According to EAM (force field), TiCo2Pt (P4/mmm) (remark: doubtful: it relaxed to a cell whose proportions differ from the given one's by over 8%) has a volume of 13 Å³/atom. At the HSE06+D3(BJ) level, CuH4WNS4 (I-4) shows a volume of 15 Å³/atom. According to PET-MAD-S 1.6+D3(BJ) (machine-learned potential), CuAu-ordered CuInS2 (ε_biax = -0.5% in the (001) plane) has a volume of 21 Å³/atom. When unstrained CuInS2 (I-42d) is measured, the volume is 21.20 Å³/atom (diffraction). According to GGA-PBEsol, Zn2TaN3 (Cmc21) has a volume of 12 Å³/atom. At the GGA-PBEsol level, Nb10PbSi (C2/m) shows a volume of 18 Å³/atom. According to r²SCAN, Zn3N2 (C2/m) has a volume of 11 Å³/atom. According to rVV10, TiZrTaS6 (P3m1) has a volume of 21 Å³/atom. At the DFT-LDA level, Sc4PSe3 (Pm-3m) (ε_biax = -2% in the (111) plane) shows a volume of 18 Å³/atom. According to PBEsol+D3(BJ), BAl2P2As (I-4m2) has a volume of 18 Å³/atom. According to GGA-PBEsol, SnHfO3 (R3m) (ε_biax = -3% in the (0001) plane) has a volume of 14 Å³/atom. At the GGA-PBEsol level, CaMn2NAs (Cmcm) (remark: not the ground state) shows a volume of 13 Å³/atom. At the r²SCAN level, Cs2LiAlCl6 (Fm-3m) shows a volume of 26 Å³/atom. At the optB88-vdW level, Sc3CoAl3Ge2 (P-62m) shows a volume of 17 Å³/atom. At the vdW-DF2 level, CsRbTe (F-43m) shows a volume of 58 Å³/atom. At the rigid-ion Morse (force field) level, perovskite MgGeO3 shows a volume of 9 Å³/atom. In experiments on MgGeO3 (C2/c), the volume is 10.88 Å³/atom (293 K, diffraction). At the MACE-MPA-0 (machine-learned potential) level, LuInNb2O8 (Cm) shows a volume of 15 Å³/atom. According to HSE, Ba2Zn (C2/m) has a volume of 45 Å³/atom. At the r2SCAN+rVV10 level, Ba4Bi2O (I4/mmm) shows a volume of 37 Å³/atom. According to MS2, BaTa2O6 (P-31m) has a volume of 16 Å³/atom. According to HSE, Co4Pt (I4/m) has a volume of 13 Å³/atom. At the r²SCAN level, Ni2Sn (Pmmn) shows a volume of 14 Å³/atom. At the GGA-PBEsol level, Cs2Ag2HfSeS3 (P1) shows a volume of 29 Å³/atom. According to MS2, Mg3GeN (Pm-3m) has a volume of 15 Å³/atom. At the PET-OMat-S (machine-learned potential) level, CsLiI2 (P4/nmm) (-1.5% uniaxial strain along [001]) shows a volume of 43 Å³/atom.